1. Sr3MnN3 in P6_3/m, No. 176, +0.5% isotropic strain within the (0001) plane: GGA-PBEsol volume 18.7 Å³ per atom
2. C9H8ClNO3 in P-1, at 3 GPa: HSE06+D3 volume 9.1 Å³ per atom; vs experiment: C9H8ClNO3 (P-1) at ambient pressure: volume 10.76 Å³/atom (120 K, diffraction)
3. kyanite (Al2SiO5) in P-1, -1.5% uniaxial strain along [010]: HSE volume 9.1 Å³ per atom; vs experiment: unstrained Al2SiO5 (P-1): volume 9.19 Å³/atom (diffraction)
4. BaCd2 in P6/mmm: GGA-PBEsol volume 30.7 Å³ per atom
5. Sr2ZrPt3Sb4 in P-4m2, No. 115, +2.4% isotropic strain within the (001) plane: LDA+SOC volume 23.6 Å³ per atom
6. Cs2TaBr6 in Fm-3m, No. 225: GGA-PBEsol volume 33.5 Å³ per atom
7. PtAuSn6 in R-3, No. 148: HSE volume 24.8 Å³ per atom
8. Zr5Ge3 in P6_3/mcm, No. 193, +2% isotropic strain within the (0001) plane: PET-MAD-S 1.6 (machine-learned potential) volume 20.5 Å³ per atom
9. CoPt2Ni8 in C2/m, No. 12, -0.5% isotropic strain within the (010) plane: PET-OMat-S (machine-learned potential) volume 11.7 Å³ per atom
10. Ru4IrPdGe2 in P-4m2: HSE03 volume 13.7 Å³ per atom
11. Sn8Pb in I4/mmm, No. 139: HSE volume 27.7 Å³ per atom
12. ScIrRh2 in P4/mmm, No. 123: MACE-MPA-0 (machine-learned potential) volume 15.3 Å³ per atom
13. Nb5MoCo4 in P4/mmm: GGA-PBEsol volume 14.3 Å³ per atom
14. La2Pt3Ag3 in Amm2, No. 38, +3.6% isotropic strain within the (001) plane: r²SCAN volume 21.6 Å³ per atom
15. CoPtNi2Cu4 in I4mm: HISS (remark: doubtful) volume 12.6 Å³ per atom
16. Sc4P3S in Cmmm, No. 65, +1.6% isotropic strain within the (100) plane: DFT-LDA volume 17.7 Å³ per atom
17. Ba2PbS3 in P-3m1, No. 164, ordered, space group P3m1, 17% unlike pairs: r²SCAN volume 30.9 Å³ per atom
18. MgGeTeO6 in P312, No. 149: HSE volume 10.8 Å³ per atom
19. LaIrPd in Imma, No. 74: CHGNet 0.3.0 (machine-learned potential) volume 19.8 Å³ per atom
20. Ti2MoCo in Fm-3m, No. 225: PET-OMat-S (machine-learned potential) volume 14.3 Å³ per atom
21. YFe2CoC in P4/mmm, No. 123: r²SCAN volume 13.1 Å³ per atom
22. SrCu2GeS4 in P3_221, No. 154: MACE-MPA-0+D3(BJ) (machine-learned potential) volume 20.3 Å³ per atom; vs experiment: SrCu2GeS4 (P32): volume 20.81 Å³/atom (diffraction)
23. Hf2ZrTiN4 in C2/m, No. 12: GGA-PBEsol volume 11.0 Å³ per atom
24. InSbF6 in C2/m, No. 12: r²SCAN volume 17.7 Å³ per atom
25. Rb2SnBr2I2 in I4/mmm: HSE volume 45.1 Å³ per atom
26. antiperovskite Sc3InN, ε_[001] = +1.5%, uniaxial: MACE-MPA-0 (machine-learned potential) volume 18.1 Å³ per atom; vs experiment: unstrained Sc3InN (Pm-3m): volume 17.60 Å³/atom (diffraction)
27. Rb2LiAsF6 in Fm-3m, No. 225: GGA-PBEsol volume 14.6 Å³ per atom
28. TiMnTe4 in C2/m, No. 12, at 2 GPa: rev-vdW-DF2 volume 24.6 Å³ per atom
29. C3H6S in P21/c: r2SCAN+D3(BJ) volume 9.9 Å³ per atom
30. CoPt2Pd3 in R32, No. 155: SevenNet-0 (machine-learned potential) volume 14.9 Å³ per atom
31. NbSnPtS6 in P3m1, No. 156, at 2 GPa: r2SCAN+rVV10 volume 19.6 Å³ per atom
32. Mg4WTe3O16 in C2, No. 5: GGA-PBEsol volume 11.1 Å³ per atom